Calculated properties

compound	space group	system	method	remark	result	lab value
Mg3P2O8	No. 64	(001)-plane biaxial strain: +2%	B3PW91	-	calculated E_g^dir 7.487 eV	-
CSi3	No. 115	-	HSE	-	calculated E_g^dir 0.688 eV	-
SrWO4	I41/amd	-	DD-r²SCANH	-	calculated E_g^dir 7.878 eV	-
Ga7P2Bi4Sb	R3m	-	HSE	doubtful	calculated E_g^dir 0.267 eV	-
Ga2SiGeO6	No. 157	-	HSE	-	calculated E_g^dir 4.690 eV	-
NaBaCoH6	F-43m	+1.12% shear strain between [110] and [001]	LC-ωPBE	-	calculated E_g^dir 9.701 eV; strain energy per atom 0.076 meV atom⁻¹; shear stress 0.158 GPa	-
Ca4Bi2O	I4/mmm	+0.5% uniaxial strain along [100]	r²SCAN	-	calculated E_g^dir 1.469 eV	-
CuTePSe	R3m	-	GGA-PBEsol	doubtful: the gap is so narrow that the bands may be crossed or inverted	calculated E_g^dir 0.166 eV	-
Cs2SiS3	C2/m	+1% uniaxial strain along [100]	PBEsol+D3	-	calculated E_g^dir 2.907 eV	-
GaB3N2P2	-	sheet	DFT-LDA	-	calculated E_g^dir 2.052 eV	-
RbIBr6	No. 2	-	HSE	-	calculated E_g^dir 2.838 eV	-
alpha-quartz SiO2	P3221	-	RS-DDH	-	calculated E_g^dir 10.45 eV	SiO2 (P42/mnm): optical gap = 8.75 eV (single crystal, 290 K, optical absorption threshold)
Cs2TeO2F4	I4/mmm	at 4 GPa	TPSS	-	calculated E_g^dir 3.349 eV	-
Hg2Zn2S3Te	No. 160	-	PBE0	-	calculated E_g^dir 0.390 eV	-
BiAsOS2	No. 129	with the lattice vectors of BiSbOS2	rev-vdW-DF2	-	calculated E_g^dir 0.703 eV	-
wurtzite tin monocarbide	-	-	GGA-PBEsol	-	calculated E_g^dir 0.965 eV	-